First-principles data

MS2 gives Zn2Co2Si [P-3m1, trigonal] an enthalpy of formation of -0.1 eV/atom.
RPA@r2SCAN gives CuRuHf2 [Fm-3m, cubic] an enthalpy of formation of -0.4 eV/atom.
SCAN predicts that AlIn3N3Sb [Cm, monoclinic] (remark: doubtful: it includes the strain energy of another functional's geometry) has an enthalpy of formation of -0.1 eV/atom.
PBEsol+D3(BJ) gives CsLiSO4 [F-43m] an enthalpy of formation of -2.0 eV/atom.
r²SCAN predicts that Pb3SnSeTe3 [R3m, rhombohedral] has an enthalpy of formation of -0.5 eV/atom.
LAK predicts that Al2PdSe4 [P-42m, tetragonal] (remark: doubtful: it includes the strain energy of another functional's geometry) has an enthalpy of formation of -0.6 eV/atom.
MACE-MPA-0 (machine-learned potential) gives BeAg2SnO4 [I-4] an enthalpy of formation of -1.3 eV/atom.
BEEF-vdW gives SnHfSSe3 [P3m1] an enthalpy of formation of -0.9 eV/atom.
optB86b-vdW gives MoBiAs [C2/m] (remark: doubtful: it includes the strain energy of another functional's geometry) an enthalpy of formation of 0.2 eV/atom.
PBEsol gives GeSn8C [R3m, rhombohedral] an enthalpy of formation of 0.4 eV/atom.
r²SCAN predicts that PtNi3Sc4Sb4 [P-43m, cubic] has an enthalpy of formation of -1.1 eV/atom.
PBEsol predicts that In2SrO4 [P2_1, monoclinic] has an enthalpy of formation of -1.9 eV/atom.
r2SCAN+SOC predicts that ZrZn2N2 [P-3m1, trigonal] has an enthalpy of formation of -0.7 eV/atom.
r²SCAN gives Zn2BeSeTeS [Cm, monoclinic] an enthalpy of formation of -0.8 eV/atom.
LDA gives Ga2GeTe4 [C2/m, monoclinic] an enthalpy of formation of -0.1 eV/atom.
PBEsol predicts that ScLiC [F-43m, cubic] has an enthalpy of formation of -0.3 eV/atom.
r²SCAN predicts that PbCuAgSiTe4 [I-4, tetragonal] has an enthalpy of formation of -0.2 eV/atom.
HSE06 gives V2CAl [R-3m, rhombohedral] an enthalpy of formation of -0.5 eV/atom. In experiments on V2CAl (P63/mmc), the formation enthalpy is -0.488 eV per atom (give or take 0.037, at 298 K, from a reaction's equilibrium temperature).
PET-OMat-S (machine-learned potential) predicts that β-PtI2 has an enthalpy of formation of -0.3 eV/atom. When PtI2 (phase not stated) is measured, the formation enthalpy is -17 kJ/mol (298.15 K).
PET-OMat-S+D3(BJ) (machine-learned potential) gives ordered AlP0.2Sb0.8 [I-4, tetragonal] an enthalpy of formation of -0.1 eV/atom.
WC predicts that Tl2Au4SbBi [Fmmm, orthorhombic] (remark: doubtful: it includes the strain energy of another functional's geometry) has an enthalpy of formation of 0.1 eV/atom.
PET-OMat-S (machine-learned potential) gives Co5Mo [P-62m, hexagonal] an enthalpy of formation of 0.0 eV/atom.
OFR2 predicts that Al5Cu4Ir [P4/m, tetragonal] has an enthalpy of formation of -0.4 eV/atom.
PBEsol gives Al2GaN2As [Cm, monoclinic] an enthalpy of formation of -0.7 eV/atom.